- cubic V₃W (Fm3̄m): DFT-r2SCAN theoretical band gap 0.00 eV
- delafossite AgInO2 (R-3m): WC volume 14.9 Å³ per atom; vs measured: volume 14.63 Å³/atom (diffraction)
- tetragonal Li₂ICl (P4/mmm): DFT (LDA) theoretical band gap 4.36 eV
- CsCl-type CsI (Pm3̄m): DFT-PBEsol longitudinal speed of sound in a polycrystal 2.225 km/s, transverse speed of sound in a polycrystal 1.295 km/s, elastic Debye temperature 119.4 K; vs measured: longitudinal speed of sound 2.212 km/s (CsCl structure, polycrystal, derived from elastic constants and density, VRH average), transverse speed of sound 1.267 km/s (CsCl structure, polycrystal, derived from elastic constants and density, VRH average), Debye temperature 124 K (single crystal, calorimetric, specific heat at 1.7-20 K)
- matlockite-type BaFCl (P4/nmm), at 6 GPa: DFT (LDA) volume 19.9 Å³ per atom; vs measured: BaFCl (P4/nmm) at ambient pressure: volume 23.56 Å³/atom (diffraction)
- tetragonal YC₂ (I4/mmm), -3% uniaxial strain along [001], other dimensions held: PET-OMat-S (machine-learned potential) lowest optical phonon at the zone centre (negative if imaginary) 311.6 cm⁻¹
- cubic RbK₃Cl₄ (Pm3̄m): PET-OMAD-S (machine-learned potential) shear modulus (Hill average) 9.39 GPa, Young's modulus (Hill average) 23.96 GPa, highest zone-centre vibration of the computed cell 150.7 cm⁻¹, energy of mixing from KCl and RbCl in the Fm-3m structure 6.865 meV/atom, Poisson's ratio (Hill average) 0.275, longitudinal speed of sound in a polycrystal 3.665 km/s; vs measured: K0.75Rb0.25Cl (alloy, rock salt, Fm-3m): shear modulus 8.75 GPa (300 K, Hill average from single-crystal constants, resonance), Poisson's ratio 0.284 (300 K, Hill average from single-crystal constants, resonance), longitudinal speed of sound 3.615 km/s (300 K, Hill average from single-crystal constants, resonance)
- fluorite CeO₂, +2.25% biaxial strain in the (001) plane: WC+SOC hole mass (harmonic mean over directions) 1.533 m_e